{"formula": "SrPbHfTiO6", "sg": "I-4", "case": "-1% biaxial strain in the (100) plane", "xc": "MACE-MPA-0 (machine-learned potential)", "cell volume per atom [Å³ per atom]": 13.1}
{"formula": "CdZnO2", "sg": "P-4m2", "xc": "LDA", "cell volume per atom [Å³ per atom]": 13.5}
{"formula": "Ba4PdO6", "sg": "R-3c", "case": "+0.8% equibiaxial strain in (10-10)", "xc": "GGA-PBEsol", "calculated electronic band gap [eV]": 1.26}
{"formula": "potassium bromide", "sg": "Pm-3m", "xc": "LDA", "remark": "without LO-TO splitting", "top zone-centre optical mode [cm^-1]": 107, "measured": "KBr (Fm-3m): highest zone-centre phonon = 115 cm⁻¹ (film, far-infrared transmission)"}
{"formula": "Zn5S3Se2", "sg": "R3m", "xc": "PET-MAD-S 1.6 (machine-learned potential)", "formation energy [eV atom⁻¹]": -0.95}
{"formula": "Ru2FeBi", "sg": "Fm-3m", "xc": "GGA-PBE", "mass density [g/cm^3]": 12.07}
{"formula": "MgCd2HgS4", "sg": "P1", "case": "ordered, space group P1, 56% unlike pairs", "xc": "PBE+D3(BJ)", "remark": "doubtful: it includes the strain energy of another functional's geometry", "total-energy difference E − E(ordered Cm) [meV/atom]": -0.442}
{"formula": "PbCdSe2", "sg": "R3m", "xc": "SevenNet-l3i5 (machine-learned potential)", "cell volume per atom [Å³ per atom]": 34.9}